{"formula": "O2Sn", "sg": "C222_1, #20", "xc": "DFT-LDA", "computed bandgap [eV]": 2.1, "experimental value": "O2Sn (phase not stated): band gap 3.5 eV (before swift heavy ion irradiation)"}
{"formula": "C3Ge4Sn", "sg": "P3m1, #156", "case": "+0.5% biaxial strain in the (0001) plane", "xc": "GGA-PBE", "computed bandgap [eV]": 0.0}
{"formula": "InGaAs2", "sg": "P3m1", "case": "-0.5% biaxial strain in the (0001) plane", "xc": "r2SCANh", "computed bandgap [eV]": 0.3, "experimental value": "Ga0.5In0.5As (alloy, F-43m): band gap 0.72 eV (polycrystal, 300 K, direct, n = 5e16 to 2.5e18 cm-3, photoconductivity)"}
{"formula": "SSe5Sn3", "sg": "R3, #146", "case": "+1.5% biaxial strain in the (0001) plane", "xc": "PBE+D3", "computed bandgap [eV]": 0.3, "experimental value": "unstrained SSe5Sn3 (alloy, P-3m1): optical gap 1.41 eV (300 K, piezoreflectance)"}
{"formula": "Mo2S3Se", "sg": "P3m1", "xc": "GFN1-xTB (tight binding)", "remark": "doubtful: it relaxed to a cell whose proportions differ from the given one's by over 8%", "computed bandgap [eV]": 0.7, "experimental value": "Mo2S3Se (alloy, P63/mmc): optical gap 1.79 eV (1 layer, photoluminescence)"}
{"formula": "Cs2CuLaCl6", "sg": "Fm-3m", "case": "at 2 GPa", "xc": "HSE", "computed bandgap [eV]": 4.1}
{"formula": "AlAs3In2", "sg": "Imm2, #44", "case": "on the lattice of In2AlP3", "xc": "GLLB-SC", "computed bandgap [eV]": 1.7}
{"formula": "B6Sr", "sg": "Pm-3m, #221", "case": "-2.4% uniaxial strain along [110], other dimensions held", "xc": "vdW-DF-C09", "computed bandgap [eV]": 0.0, "experimental value": "unstrained B6Sr (cubic hexaboride (CaB6 type), Pm-3m): band gap 1.0 eV (20 K, ARPES)"}
{"formula": "CrF2", "sg": "P2_1/c, #14", "case": "+2.4% biaxial strain in the (100) plane", "xc": "PBE+D3(BJ)", "computed bandgap [eV]": 0.7}
{"formula": "4H-CSi", "case": "started as P63mc", "xc": "HSE", "computed bandgap [eV]": 3.1, "experimental value": "band gap 3.25 eV (4H, 298 K)"}
{"formula": "rock-salt HPd", "case": "-0.8% biaxial strain in the (001) plane", "xc": "r²SCAN", "computed bandgap [eV]": 0.0, "experimental value": "unstrained HPd (Fm-3m): band gap 0 eV (a metal, no gap)"}
{"formula": "NbPI", "sg": "P-6m2", "case": "+1.5% biaxial strain in the (0001) plane, other dimensions held", "xc": "PBE+D3(BJ)", "computed bandgap [eV]": 0.0}
{"formula": "Ge3O6S", "sg": "P2_1/m, #11", "xc": "rev-vdW-DF2", "computed bandgap [eV]": 3.0}
{"formula": "CGe2Si2Sn", "sg": "Cm, #8", "case": "+3.38% shear strain between [001] and [010]", "xc": "PBE+SOC", "computed bandgap [eV]": 0.0}
{"formula": "ordered Mg0.125Hg0.375Zn0.5S", "sg": "Pm, #6", "case": "+2.25% uniaxial strain along [100]", "xc": "PBE0@PBE", "computed bandgap [eV]": 2.4}
{"formula": "F3KZn fluoroperovskite", "case": "-2.4% uniaxial strain along [001], other dimensions held", "xc": "HSE", "remark": "doubtful: the step to a band edge, which was taken from another method's bands, may not hold here", "computed bandgap [eV]": 6.0}